DFT results

crystal & symmetry & system & method & remark & volume [Å³/atom] & measured \\
\hline
Cu5Ta & C2/m & - & PBEsol & - & 12.5 & - \\
SrMg2Pt4Si4 & I-42m & at 5 GPa & PET-OMat-S (machine-learned potential) & - & 18.1 & - \\
BiSrCs & P4/nmm & - & r2SCAN & - & 50.6 & - \\
Cu2PtY3Mg3 & P-62m & - & OFR2 & - & 20.9 & - \\
AuSnSb & F-43m & - & PBEsol & - & 25.4 & - \\
ZrMgK2Se3S & Pm & - & HSE06 & - & 25.5 & - \\
Al2W2Ti & P4/mbm & - & HSE06 & - & 15.3 & - \\
NbTi3P2 & I4mm & - & r2SCAN & - & 14.9 & - \\
SnIn3Au3Co & Pmm2 & non-spin-polarized & PBEsol & - & 19.4 & - \\
Ag3Mn & Pm-3m & - & SevenNet-l3i5 (machine-learned potential) & not the ground state & 17.3 & - \\
C12H4I4O2S4 & P-1 & under 4.5 GPa & HSE06+D3(BJ) & - & 13.8 & C12H4I4O2S4 (P-1) at ambient pressure: volume = 17.76 Å³/atom (300 K, diffraction) \\
Ca2Sr2Sb2Se & I4/mmm & - & HSE06 & - & 34.9 & - \\
Sn4Cu2NbZr & Cm & under 8 GPa & PBEsol & - & 17.8 & - \\
BiCu2Ba2As & P-6m2 & P-6m2-ordered, unlike-pair fraction 0% & PBEsol & - & 27.2 & - \\
Co12Ti3Ta & Immm & - & MACE-MPA-0 (machine-learned potential) & doubtful: it relaxed to a cell whose proportions differ from the given one's by over 8% & 12.0 & - \\
Cd3Sn3Se5Te & P4mm & - & PBEsol & - & 25.2 & - \\